First-principles data

| Crystal | Space group | System | Theory | Remark | Result | experiment |
|---|---|---|---|---|---|---|
| LaNiGe | P4/nmm | neutral V$_{\mathrm{Ge}}$ center, 24-atom simulation cell | GGA-PBEsol | - | average DOS within approximately ±0.4 eV of the Fermi level 0.887 states/eV per atom | - |
| Hf2CrB6 | P6/mmm | (10-10) surface, 13.8 Å film | SevenNet-0 (machine-learned potential) | - | surface energy 2.87 J m-2 | - |
| GaAl$_{5}$Sb$_{6}$ | Pmm2 | Si$_{\mathrm{Al}}$ center (site 2 of 3), 1/10 substitution | r²SCAN | - | cell parameter a 4.389 angstrom; lattice parameter b 13.14 angstrom; lattice constant c 6.139 angstrom; mean dopant–neighbour distance over the 4 closest atoms 2.669 angstrom; per-atom volume change ΔV/V$_{0}$ 0.191 % | - |
| CrTi$_{2}$ZrN$_{4}$(11$\bar{2}$0) surface | R3m | 6.1 Å slab | BLYP | - | net magnetic moment μ 0.30 Bohr magnetons per atom | - |
| SrYSb(100) surface | I4/mmm | 9.5 Å slab | r²SCAN | - | surface energy 0.76 J m-2 | - |
| Ba$_{3}$As(11$\bar{2}$0) surface | R$\bar{3}$m | 4.6 Å slab | PET-OMat-S (machine-learned potential) | - | surface energy 0.32 J m-2 | - |
| Ba$_{2}$CoZnN | P4/mmm | - | vdW-DF3-opt2 | - | average DOS within approximately ±0.4 eV of the Fermi level 0.640 states/eV per atom | - |
| In$_{3}$PAs$_{2}$ | P3m1 | - | HISS | - | calculated largest gap near E$_{F}$ 0.968 eV; calculated energy gap between occupied and unoccupied states 0.968 eV | In3PAs2 (alloy, F-43m): band gap = 0.7 eV (0 K, transmission edge and photoluminescence) |
| MgCd$_{4}$Se$_{2}$Te$_{3}$(11$\bar{2}$0) surface | R3m | 6.7 Å slab | r²SCAN | - | ionization potential 5.72 eV | - |
| Hf2TiNi4Ge4 | Immm | neutral Ge vacancy (9-fold site), 33-atom cell | optB88-vdW | - | average DOS within approximately ±0.4 eV of the Fermi level 0.469 states/eV per atom | - |
| FeIr$_{2}$Pt | I$\bar{4}$m2 | - | HSE | - | calculated energy gap 0.00 eV | - |
| SnGe$_{11}$ | Cm | Bi$_{\mathrm{Sn}}$ center, 1/4 substitution | r²SCAN | - | cell parameter a 17.81 angstrom; lattice parameter b 4.080 angstrom; lattice constant c 8.170 angstrom; mean dopant–neighbour distance over the 4 closest atoms 2.712 angstrom; per-atom volume change ΔV/V$_{0}$ 1.124 % | - |
| PtPd$_{3}$Ag$_{2}$ | P2$_{1}$/m | - | PET-OMat-S (machine-learned potential) | - | atomic volume 16.1 Å3/atom | - |
| MgY$_{2}$O$_{4}$ | Imma | Zr$_{\mathrm{Y}}$ center (6-fold site), 1/8 substitution | SOGGA11 | doubtful | total magnetic moment per cell 0.000 μB; maximum spin magnetic moment on a single atom 0.000 μB | - |
| BaSn$_{2}$Ge$_{2}$ | I4/mmm | Cs$_{\mathrm{Ba}}$ center, 1/5 substitution | GGA-PBEsol | - | ΔE$_{sub}$ 1.17 eV | - |
| chalcopyrite CuAlSe$_{2}$ | - | Sc$_{\mathrm{Cu}}$ center, 1/8 substitution | HSE | doubtful: it includes the strain energy of another functional's geometry | ΔE$_{sub}$ 0.81 eV | - |